Calculated properties

crystal & symmetry & system & lab value & functional & remark & maximum zone-center phonon frequency (no LO-TO splitting) [cm⁻¹] \\
\hline
Cs$_{3}$TeO$_{4}$Cl & P$\bar{4}$3m & - & - & PBEsol & without LO-TO splitting & 750 \\
AlCa$_{3}$O & Pm$\bar{3}$m & +0.5% uniaxial deformation along [110] & - & PBEsol & doubtful: the k-mesh, or the interpolation on it, may be too coarse; without LO-TO splitting & 283 \\
ordered AlSb$_{0.75}$As$_{0.25}$ & R$\bar{3}$m & P = 1.5 GPa & - & PBEsol & without LO-TO splitting & 286 \\
Sn3GeSi & R3m & +5.4% shear strain between [1-100] and [0001] & - & GFN1-xTB (tight binding) & without LO-TO splitting & 373 \\
NiCu2Sn2 & P-6m2 & - & - & PET-OMat-S (machine-learned potential) & without LO-TO splitting & 234 \\
Zn$_{2}$PdY$_{3}$ & P4/mmm & - & - & r²SCAN & without LO-TO splitting & 172 \\
Co$_{2}$RuScC & P4/mmm & biaxial ε$_{∥}$ = -2%, (001) plane & - & PBEsol & without LO-TO splitting & 656 \\
HfK$_{2}$F$_{4}$BrCl & Cm & P = 6 GPa & - & r²SCAN & without LO-TO splitting & 593 \\
NiGeSb & R$\bar{3}$m & - & - & PBEsol & without LO-TO splitting & 242 \\
NiB$_{4}$ & R$\bar{3}$m & biaxial ε$_{∥}$ = -2%, (0001) plane & - & r²SCAN & without LO-TO splitting & 978 \\
PdRhO$_{2}$ delafossite & - & uniaxial [11$\bar{2}$0] strain of -3%, laterally clamped & unstrained PdRhO2 (delafossite, R-3m): highest zone-centre phonon = 664 cm⁻¹ (A1g, highest of Raman-active modes only, Raman scattering) & HSE06 & without LO-TO splitting & 732 \\
zinc-blende ZnO & - & - & ZnO (P63mc): highest zone-centre phonon = 551.7 cm⁻¹ (single crystal, 10 K, inelastic neutron scattering) & r²SCAN+D3(BJ) & without LO-TO splitting & 398 \\
Au4In7Sn & P-43m & - & - & r²SCAN & without LO-TO splitting & 146 \\
Na2CdSTe & P3m1 & +2.25% shear strain between [1-100] and [0001] & - & HSE06 & without LO-TO splitting & 249 \\
NiPt$_{2}$Co & P4/mmm & - & - & r²SCAN & without LO-TO splitting & 238 \\
Ru$_{2}$MoNb$_{3}$ & Cmmm & biaxial ε$_{∥}$ = -0.75%, (001) plane & - & PBEsol & without LO-TO splitting & 261 \\